Simulation summary

MgHg₃₀Be₈TcSe₄₀ (P1, triclinic)
functional: r²SCAN+rVV10
volume per atom: 25.9 A^3/atom

Co8Se3S13 (R3)
functional: r2SCAN meta-GGA
volume per atom: 14.6 A^3/atom

Y₃Pd₂₀Ge₆ (Fm3̄m, cubic)
functional: r2SCAN meta-GGA
volume per atom: 16.4 A^3/atom

Pd₆InSnB (F4̄3m, cubic)
functional: r2SCAN meta-GGA
volume per atom: 15.2 A^3/atom

Ca9In10Si12O48 (F222)
functional: r2SCAN meta-GGA
volume per atom: 11.8 A^3/atom

TlZnB₅O₁₀ (Ibam, orthorhombic)
functional: r2SCAN meta-GGA
volume per atom: 10.1 A^3/atom

Pt₄ZnSn₇ (P4̄3m, cubic)
functional: BEEF-vdW
volume per atom: 23.2 A^3/atom

Co₁₆Si₁₅As (P1, triclinic)
functional: r2SCAN meta-GGA
volume per atom: 10.6 A^3/atom

YbY₂HfSe₆ (R3, rhombohedral)
functional: r2SCAN meta-GGA
volume per atom: 27.6 A^3/atom

Be₄GeSi₂BC₃N (R3m, rhombohedral)
functional: r2SCAN meta-GGA
volume per atom: 8.9 A^3/atom

titanium dioxide (C2/m, monoclinic)
functional: r2SCAN meta-GGA
volume per atom: 11.0 A^3/atom
expt.: TiO2 (P42/mnm): volume 10.39 Å³/atom (300 K, diffraction)

NaYBe₁₃Se₁₅ (P6̄c2, hexagonal)
functional: HSE06 hybrid DFT
volume per atom: 17.6 A^3/atom

Cu₁₅In₈GaAl₈S₃₂ (P4̄, tetragonal)
functional: r²SCANh
volume per atom: 20.1 A^3/atom

Zr5TiGeN2Te (Pmmn)
functional: DFT (PBEsol)
volume per atom: 16.6 A^3/atom

NbCuAg (P6̄m2, hexagonal)
functional: r2SCAN meta-GGA
volume per atom: 15.3 A^3/atom

magnesium oxide (Fm3̄m, cubic)
functional: r²SCAN+rVV10
volume per atom: 9.2 A^3/atom
expt.: volume 9.34 Å³/atom (296 K, diffraction)